[optB88-vdW] Hf4S3Se4Te (P3m1), Zr substituting for Hf (site 2 of 4), 25% Zr: DOS within ~0.4 eV of E_F = 0.211 states/eV per atom
[HSE06 hybrid DFT] Ca4IrO6 (#167): computed largest E_g near the Fermi energy = 2.645 eV, computed energy gap between occupied and unoccupied states = 0.990 eV, largest local magnetic moment (spin contribution) = 0.693 μ_B [measured: ordered moment 0.42 μB (for Ir, taking the moments' arrangement from a calculation, at 4 K, by neutron diffraction, on a powder)]
[HISS+SOC] Zr2Pt2AlBi (I-42d), (110) surface, 11.2 Å film (remark: doubtful: the gap is so narrow that the bands may be crossed or inverted): computed VBM–CBM gap = 0.1 eV
[DFT-LDA] ordered Cs1.5Rb0.5GeCl3Br (#38) (remark: doubtful: it includes the strain energy of another functional's geometry): formation energy from the elements = -1.8 eV per atom
[v2-sregTM] Ir4Pt5 (100) surface (#139), 8.2 Å slab: workfunction = 5.2 eV
[HSE06 hybrid DFT] CoNiGe (#26), neutral Ge vacancy (V_Ge) (next to 3 Co and 7 Ni), 24 atoms per supercell, pure elements as reference (remark: doubtful: it includes the strain energy of another functional's geometry): E_form = -2.5 eV
[r2SCAN meta-GGA] LaPdAuGe2 (P4/nmm), (100) surface, 6.6 Å film: workfunction = 4.1 eV
[SevenNet-l3i5 (machine-learned potential)] Ca2SnO4 (#139): average volume per atom = 14 Å^3/atom [measured: Ca2SnO4 (Pbam): volume 13.02 Å³/atom (diffraction)]
[TM] LiUFe4P4 (#65) (remark: doubtful: the cells may be in different spin or electronic states, so their differences needn't come from the stated change): DOS within ~0.4 eV of E_F = 0.745 states/eV per atom
[EV93] InAl5As6 (100) surface (#5), 18.3 Å slab: computed smallest valence-to-conduction band gap at the same k-point = 1.255 eV
[DFT (PBEsol)] Ti3PtSi4 (#6), neutral Si vacancy (V_Si) (site 3 of 4), 32-site supercell: DOS within ~0.4 eV of E_F = 0.608 states/eV per atom
[optPBE-vdW] Nb6MoCr (100) surface (#139), 6.8 Å slab: workfunction = 4.7 eV
[r²SCAN+rVV10] NbCo2Te3 (P21/m), neutral Co interstitial, 24-atom cell: DOS within ~0.4 eV of E_F = 0.410 states/eV per atom, DOS spin polarization near E_F = -46.80 %, total magnetic moment per cell = 11.75 μ_B, largest local magnetic moment (spin contribution) = 1.926 μ_B
[DFT (PBEsol)] CaAu2In2 (I4/mmm), (100) surface, 6.5 Å film (remark: doubtful): DOS within ~0.2 eV of E_F = 0.676 states/eV per atom
[DFT (PBEsol)] Sc4FeCoSi2Ge2 (#8): average volume per atom = 16 Å^3/atom
[DFT (PBEsol)] Hf2CoNi3Si4 (P-4m2), Bi substituting for Si (next to 2 Co, 2 Ni and 1 Si), 25% Bi: unit-cell parameter a = 3.736 Å, unit-cell parameter c = 10.63 Å, average distance from the dopant site to its 5 nearest neighbors = 2.684 Å, relative change in mean atomic volume = 12.65 %
[DFT (PBEsol)] Hf3TiIn (Cmcm), (010) surface, 11.3 Å film: DOS within ~0.2 eV of E_F = 1.178 states/eV per atom
[r²SCAN+rVV10] MgTi4N5 (010) surface (#71), 4.2 Å slab: workfunction = 2.6 eV
[r²SCAN+rVV10] SnVPtS6 (Cm): computed VBM–CBM gap = 0.5 eV
[BEEF-vdW] La2Rh4NiAs3 (#21), Ru atom occupying a Rh lattice site (Ru_Rh) (site 2 of 3), site fraction 1/12 (remark: doubtful: it includes the strain energy of another functional's geometry): substitutional energy = 0.3 eV
[HSE12] Ta2RuN3 (10-10) surface (#189), 13.3 Å slab: DOS within ~0.2 eV of E_F = 0.240 states/eV per atom
[r²SCAN+SOC] Cs2WClBr5 (I4mm), neutral W interstitial, 36-atom cell, from the pure elements (remark: doubtful: it includes the strain energy of another functional's geometry): E_form = 2.9 eV
[HISS] IrAl3 (#194): DOS within ~0.4 eV of E_F = 0.157 states/eV per atom
[HSE06 hybrid DFT] AgZn2GaO4 (100) surface (#121), 9.6 Å slab: computed VBM–CBM gap = 1.9 eV